1. BaGa4Al3 [P4/mmm]: r2SCAN meta-GGA mean atomic volume 21.6 Å³/atom
2. fluorite-type cobalt disilicide, (001) plane strained biaxially by +2%: LAK mean atomic volume 12.9 Å³/atom [experiment: unstrained CoSi2 (Fm-3m): volume = 12.87 Å³/atom (diffraction)]
3. Nb4C3 [C2/m]: r2SCAN-L mean atomic volume 12.6 Å³/atom
4. Zr2PdAl3 [R-3m]: DFT (PBEsol) mean atomic volume 17.0 Å³/atom
5. Si7C [I-42m], P = 10 GPa: vdW-DF2 mean atomic volume 16.6 Å³/atom
6. TaTiSi2As2 [P4mm]: HSE06 hybrid DFT mean atomic volume 15.7 Å³/atom
7. AgGeNO [Pmc2_1]: mBEEF mean atomic volume 15.0 Å³/atom
8. Mg2Nb2O7 [C2/m]: DFT (PBEsol) mean atomic volume 13.4 Å³/atom
9. BaMgPt2O6 [Amm2]: MACE-MPA-0 (machine-learned potential) mean atomic volume 12.8 Å³/atom
10. MgZnHf4In6 [C2/m]: DFT (PBEsol) mean atomic volume 20.4 Å³/atom
11. Sn5C3Si2 [Cm]: DFT-LDA mean atomic volume 19.1 Å³/atom
12. InGaBi2S2 [Cm]: BEEF-vdW mean atomic volume 31.9 Å³/atom